{"compound": "tetragonal LaNbO4", "space_group": "I4_1/amd, No. 141", "system": "temperature: 1200", "method": "PET-MAD corrected by r2SCAN, by classical dynamics", "mean αL (300–1200 K) from MD with a DFT-corrected interatomic potential [ppm/K]": 4.2}
{"compound": "monoclinic Al2SiO4F2", "space_group": "P2_1/m, No. 11", "method": "PBE", "net magnetization [μB per atom]": 0.00}
{"compound": "orthorhombic Cs2Ni3S4", "space_group": "Fddd, No. 70", "method": "HSE06", "theoretical bandgap [eV]": 2.44}
{"compound": "tetragonal Zr6RuRhCu", "space_group": "I4cm, No. 108", "method": "PBE", "ΔHf [eV/atom]": -0.36}
{"compound": "monoclinic Co3(SeO4)(OH)5", "space_group": "Cm, No. 8", "method": "r2SCAN+U", "remark": "the magnetic order is undecided", "site magnetic moment (max.) [μB]": 2.63, "volume magnetization μ0M [T]": 0.41, "energy gain of the FM state over the most stable alternative spin configuration [meV per magnetic atom]": 0.0}
{"compound": "hexagonal CsNi3S4", "space_group": "P6/mmm, No. 191", "method": "r2SCAN+rVV10", "ΔHf [eV/atom]": -0.70}
{"compound": "W4IrBC3", "space_group": "P63mc", "method": "r2SCAN", "cell volume per atom [Å3/atom]": 11.1}
{"compound": "orthorhombic AcTh2PS4", "space_group": "Pna2_1, No. 33", "method": "HSE06", "theoretical bandgap [eV]": 1.31}
{"compound": "tetragonal CaPbTeO6", "space_group": "P4_2nm, No. 102", "method": "r2SCAN+rVV10", "ΔHf [eV/atom]": -1.65}
{"compound": "Ca3Fe5O12", "space_group": "R3", "method": "r2SCAN+U", "ρ_calc [g/cm^3]": 4.58, "E_hull (compound itself excluded from the hull) [meV per atom]": 63, "N(EF) [per eV per atom]": 0.12}
{"compound": "monoclinic NbS4", "space_group": "C2, No. 5", "method": "HSEsol", "net magnetization [μB per atom]": 0.00}
{"compound": "rhombohedral Li3Ti4F18", "space_group": "R-3, No. 148", "system": "ion: Li, by: vacancy", "method": "the learned potential PET-OMat (on structures that it relaxed and DFT didn't)", "Li vacancy migration barrier from a machine-learned potential [eV]": 0.81, "Li vacancy migration barrier for 3D diffusion (machine-learning potential) [eV]": 0.91}
{"compound": "rhombohedral MgSn(BO3)2", "space_group": "R-3c, No. 167", "method": "r2SCAN", "ρ_calc [g/cm^3]": 4.40, "E_hull (compound itself excluded from the hull) [meV per atom]": 48, "crystal binding energy relative to isolated atoms [eV/atom]": 5.91}
{"compound": "MgFeSn2O6", "space_group": "P1", "method": "r2SCAN+U", "ΔHf [eV/atom]": -2.06}
{"compound": "orthorhombic CsSbS2", "space_group": "Pbcn, No. 60", "method": "r2SCAN+rVV10", "ρ_calc [g/cm^3]": 3.76, "crystal binding energy relative to isolated atoms [eV/atom]": 3.28}
{"compound": "BaMnBeAs2", "space_group": "P4/nmm", "system": "transition: Néel", "method": "r2SCAN linear response", "linear-response Curie–Weiss temperature ΘCW [K]": -2616}
{"compound": "K2Pt3Sb", "space_group": "P-1", "method": "r2SCAN+rVV10", "ΔHf [eV/atom]": -0.39}
{"compound": "tetragonal TaGeAs", "space_group": "P4/nmm, No. 129", "method": "r2SCAN", "ΔHf [eV/atom]": -0.39}
{"compound": "Mo2ClF5", "space_group": "I41md", "method": "r2SCAN+U", "ρ_calc [g/cm^3]": 2.99, "E_hull (compound itself excluded from the hull) [meV per atom]": 40}
{"compound": "trigonal K2LiAs3Te3O18", "space_group": "P3, No. 143", "method": "r2SCAN+rVV10", "net magnetization [μB per atom]": 0.00}
{"compound": "In2Al5P7", "space_group": "P3", "method": "r2SCAN", "cell volume per atom [Å3/atom]": 21.9}
{"compound": "tetragonal AgInS2", "method": "HSE06", "theoretical minimum direct band gap [eV]": 1.47, "observed": "band gap = 1.87 eV (chalcopyrite, 300 K)"}
{"compound": "cubic Zr6CoAu", "space_group": "Pm-3, No. 200", "method": "r2SCAN", "ΔHf [eV/atom]": -0.13}
{"compound": "triclinic PdReCl6", "space_group": "P-1, No. 2", "method": "r2SCAN+rVV10", "cell volume per atom [Å3/atom]": 22.4}
{"compound": "monoclinic MgNb2N4", "space_group": "Cc, No. 9", "system": "compare: mixture", "method": "PBEsol against the same mixture", "PBEsol energy relative to the mixture of competing phases [meV per atom]": 14}
{"compound": "BaZn2", "space_group": "Imma", "system": "compare: mixture", "method": "LDA against the same mixture", "LDA energy relative to the mixture of competing phases [meV per atom]": 12}
{"compound": "PmCl2F", "space_group": "C2/c", "method": "r2SCAN", "ΔHf [eV/atom]": -3.26}
{"compound": "LiFeAs", "space_group": "Pnma", "method": "r2SCAN", "cell volume per atom [Å3/atom]": 15.2, "observed": "LiFeAs (P4/nmm): volume = 14.94 Å³/atom (100 K, diffraction)"}
{"compound": "orthorhombic TaCoAs", "space_group": "Pnma, No. 62", "method": "PBE", "net magnetization [μB per atom]": 0.00}
{"compound": "Na4O(O2)", "space_group": "C2/m", "method": "PBE", "ρ_calc [g/cm^3]": 2.36, "E_hull (compound itself excluded from the hull) [meV per atom]": 21, "crystal binding energy relative to isolated atoms [eV/atom]": 3.05}
{"compound": "Sc3Ru2Si3", "space_group": "Cmcm", "method": "r2SCAN", "K0 [GPa]": 137, "rigidity modulus [GPa]": 79, "elastic modulus (E) [GPa]": 198}
{"compound": "rhombohedral Cs3Au3SbP", "space_group": "R3m, No. 160", "method": "r2SCAN+rVV10", "ρ_calc [g/cm^3]": 6.99, "E_hull (compound itself excluded from the hull) [meV per atom]": 5, "crystal binding energy relative to isolated atoms [eV/atom]": 3.09}